First-principles data

Ca2NbO6Ti (space group Pmm2)
functional: SevenNet-0 (machine-learned potential)
bulk modulus B_0: 128 GPa

ordered In0.5Al0.5P0.5As0.5 (space group Pmm2), fixed InGaPAs cell
functional: PET-OMat-S (machine-learned potential)
bulk modulus B_0: 60 GPa

Ge4Ni3Pd (space group Pm)
functional: PET-OMat-S (machine-learned potential)
bulk modulus B_0: 129 GPa

Cs2F6GaTl (space group Fm-3m)
functional: DFT-PBE
bulk modulus B_0: 34 GPa

ordered Sc0.6Ga0.4N (space group I4/mmm)
functional: DFT-PBE
bulk modulus B_0: 196 GPa

TaNb3O8 (space group P2/m)
functional: SevenNet-l3i5 (machine-learned potential)
bulk modulus B_0: 204 GPa

NiPdSn2 (space group P2_1/m)
functional: PET-OMat-S (machine-learned potential)
bulk modulus B_0: 88 GPa

LaSc2S4I (space group P4/mmm)
functional: DFT-r2SCAN
bulk modulus B_0: 54 GPa

AgBr (space group F-43m)
functional: r2SCAN+D3(BJ)+SOC
bulk modulus B_0: 35 GPa
experiment: AgBr (Fm-3m): bulk modulus 40.5 GPa (300 K)

As5Ga3In3P (space group Pmm2)
functional: PET-OMat-S (machine-learned potential)
bulk modulus B_0: 54 GPa

Ca3O4Zn (space group P4/mmm)
functional: DFT-PBEsol
bulk modulus B_0: 121 GPa

TaNbBi2 (space group Imm2)
functional: DFT-PBE
bulk modulus B_0: 108 GPa

Zn2HgSeTe2 (space group P3m1)
functional: DFT-PBEsol
bulk modulus B_0: 49 GPa

ordered Si0.5Sn0.5 (space group Pmma)
functional: GFN1-xTB (tight binding)
bulk modulus B_0: 70 GPa

Ga3PSb2 (space group I-4m2)
functional: DFT-PBEsol
bulk modulus B_0: 60 GPa

InGaAlAs3 (space group P3m1)
functional: DFT-PBE
bulk modulus B_0: 56 GPa